- C1 Ta1 V1 (space group No. 156): DFT (PBE) volume 12.6 Å³/atom
- Al3 In1 P4 (space group No. 38): GFN1-xTB (tight binding) volume 22.7 Å³/atom
- Cd1 Mg1 Te4 Zn2 (space group No. 156), 2 + 2 superlattice: PET-OMAD-S (machine-learned potential) volume 30.8 Å³/atom
- C1 N1 Nb1 Zr1 (space group No. 129), 2 + 2 superlattice: DFT (PBEsol) volume 11.4 Å³/atom
- GaSc2N3 (space group P-3m1): MACE-MPA-0 (machine-learned potential) volume 10.9 Å³/atom
- L12 Fe3Pt (space group No. 221): PET-OMat-S (machine-learned potential) volume 13.1 Å³/atom; vs measured: volume 12.97 Å³/atom (diffraction)
- S1 Se3 Sn1 Zr1 (space group No. 156), 2 + 2 superlattice: PBE+D3(BJ) volume 24.3 Å³/atom
- Al4P3As (space group Amm2): DFT (PBE) volume 21.5 Å³/atom
- antiperovskite Sr3SnO (space group Pm-3m): DFT (r2SCAN) volume 27.3 Å³/atom
- O6 Sr2 Ti1 Zr1 (space group No. 123), 1 + 1 superlattice: SevenNet-0 (machine-learned potential) volume 13.6 Å³/atom
- Pb1 S1 Se1 Sn1 (space group No. 160): DFT (PBE) volume 27.6 Å³/atom
- Ga3AsSb2 (space group P3m1): DFT (PBE) volume 27.9 Å³/atom
- Cd1 S1 Se1 Zn1 (space group No. 160): r²SCAN+D4 volume 23.8 Å³/atom
- wurtzite gallium antimonide (space group No. 186): DFT (PBEsol) volume 28.5 Å³/atom
- C1 N1 Nb2 (space group No. 187), 3 + 3 superlattice: DFT (r2SCAN) volume 11.2 Å³/atom
- Hf1 S2 Se2 W1 (space group No. 156), 1 + 1 superlattice: PBE+D3(BJ) volume 20.5 Å³/atom